First-principles data

formula & symmetry & case & expt. & method & remark & result \\
\hline
Ni2AlAs & Pmc21 & - & - & PBE & without LO-TO splitting & ω$_{max}$(Γ) 339 cm-1 \\
ScInAl2O6 & R3 & W substituting for Sc, 1 in 4 & - & PBE & doubtful & maximum spin magnetic moment on a single atom 2.109 μ_B \\
(010)-oriented orthorhombic Sn$_{8}$AuPd surface & C222, No. 21 & thickness t = 11.8 Å & - & MACE-MPA-0 (machine-learned potential) & - & specific surface energy 0.35 J/m² \\
monoclinic Mo$_{3}$S$_{5}$Se & Cm, No. 8 & - & - & PET-OMAD-S+D3(BJ) (machine-learned potential) & - & formation energy per atom -1.03 eV atom⁻¹ \\
monoclinic Si$_{3}$Ge$_{3}$N$_{8}$ & Pm, No. 6 & bismuth replacing silicon (site 3 of 3), 1 out of 6 & - & PBEsol & doubtful & net μ$_{spin}$ per cell 0.500 μ_B; maximum spin magnetic moment on a single atom 0.076 μ_B \\
rhombohedral GaInNSb & R3m, No. 160 & - & - & r²SCAN+D3(BJ) & doubtful & Fermi velocity averaged over the Fermi surface 4.413 10⁵ m/s \\
CsI3 & Pnma & S substituting for I (4-fold site), 1 in 24 & undoped CsI3 (Pnma): band gap = 1.79 eV (single crystal) & HSE06@PBE & - & computed largest energy gap near the Fermi level 1.295 eV; computed E$_{LUMO}$ − E$_{HOMO}$ 0.932 eV; net μ$_{spin}$ per cell 1 μ_B; maximum spin magnetic moment on a single atom 0.184 μ_B \\
trigonal MoWSSe$_{3}$ & P3m1, No. 156 & neutral molybdenum-site vacancy, periodic cell with 24 atoms & - & PBE+D3(BJ) & - & computed E$_{LUMO}$ − E$_{HOMO}$ 0.000 eV \\
Al2Si2O7 & C2/c & (001) surface, 8.8 Å film & - & PBEsol & - & EA 2.21 eV \\
tetragonal SnMg$_{2}$SiN$_{4}$ & I-4, No. 82 & neutral native nitrogen interstitial, 32 atoms per supercell, pure elements as reference & - & PW91 & doubtful: it includes the strain energy of another functional's geometry & E$_{f}$ 3.84 eV \\
InGa2As3 & Cm & neutral Ga vacancy, 30-atom cell, from the pure elements & - & revPBE+D3 & doubtful: it includes the strain energy of another functional's geometry & E$_{f}$ 3.36 eV \\
(001)-oriented theta-aluminum oxide surface & - & thickness t = 22.0 Å & Al2O3 (phase not stated): mean surface energy = 0.905 J/m² (polycrystal) & MACE-MPA-0+D3(BJ) (machine-learned potential) & - & specific surface energy 1.75 J/m² \\
hexagonal Zn$_{3}$PrSi$_{2}$ & P6/mmm, No. 191 & - & - & PBEsol & - & cell volume per atom 16.9 Å3/atom \\
monoclinic MoNbS$_{4}$ & Cm, No. 8 & isolated sheet, 3-layer stack & - & vdW-DF-C09 & - & electronic density of states near the Fermi level (within about 0.2 eV) 0.505 states/eV per atom \\
TaMoSe2Te2 & P1 & Bi substituting for Se (site 3 of 4), 1 in 8 & - & PBE+D3(BJ) & - & electronic density of states near the Fermi level (within about 0.4 eV) 0.546 states/eV per atom \\
hexagonal InMg$_{5}$ & P-62m, No. 189 & neutral magnesium-site vacancy (next to 3 In and 9 Mg), 36-atom host supercell, Mg-rich regime & - & PBEsol & - & E$_{f}$ 0.62 eV \\